{"formula": "orthorhombic InTaO₄", "sg": "Cmmm", "xc": "r2SCAN", "remark": "without LO-TO splitting", "top optical phonon [cm-1]": 813, "measured": "InTaO4 (P2/c): highest zone-centre phonon = 829 cm⁻¹ (powder, Raman scattering)"}
{"formula": "rhombohedral ordered Cd₀.₂₅Hg₀.₇₅S₀.₇₅Se₀.₂₅", "sg": "R3m", "xc": "Stillinger-Weber (force field)", "remark": "without LO-TO splitting", "top optical phonon [cm-1]": 364}
{"formula": "rhombohedral PtNi", "sg": "R-3m", "case": "+1% biaxial strain in the (11-20) plane", "xc": "r2SCAN", "remark": "without LO-TO splitting", "top optical phonon [cm-1]": 220}
{"formula": "rhombohedral CaCrF₆", "sg": "R-3m", "case": "on the lattice of SrCrF6", "xc": "r2SCAN", "remark": "without LO-TO splitting", "top optical phonon [cm-1]": 616}
{"formula": "wurtzite ZnTe", "case": "+1.5% uniaxial strain along [11-20]", "xc": "PBEsol", "remark": "without LO-TO splitting", "top optical phonon [cm-1]": 183, "measured": "unstrained ZnTe (zinc blende, F-43m): highest zone-centre phonon = 177 cm⁻¹ (single crystal, 300 K, off-resonance Raman)"}
{"formula": "ZrAgPdAu", "sg": "Pmmm", "xc": "MACE-MPA-0 (machine-learned potential)", "remark": "without LO-TO splitting", "top optical phonon [cm-1]": 152}
{"formula": "orthorhombic ordered Rb₀.₅Li₀.₅CuBr₂", "sg": "I222", "xc": "r2SCAN", "remark": "without LO-TO splitting", "top optical phonon [cm-1]": 304}
{"formula": "hexagonal RbYS₂", "sg": "P6₃/mmc", "xc": "r2SCAN", "remark": "without LO-TO splitting", "top optical phonon [cm-1]": 313}
{"formula": "tetragonal ordered PbS₀.₅Se₀.₂₅Te₀.₂₅", "sg": "I-4m2", "xc": "LDA", "remark": "without LO-TO splitting", "top optical phonon [cm-1]": 191}
{"formula": "monoclinic N₂SeS₂O₂", "sg": "C2/c", "xc": "LDA", "remark": "without LO-TO splitting", "top optical phonon [cm-1]": 1179}
{"formula": "hexagonal ScHAt₂", "sg": "P6₃/mmc", "xc": "HSE06+D3", "remark": "without LO-TO splitting", "top optical phonon [cm-1]": 878}
{"formula": "monoclinic ordered PbS₀.₂₅Se₀.₅Te₀.₂₅", "sg": "P2/m", "case": "-0.8% biaxial strain in the (001) plane", "xc": "PET-OMat-S (machine-learned potential)", "remark": "without LO-TO splitting", "top optical phonon [cm-1]": 158}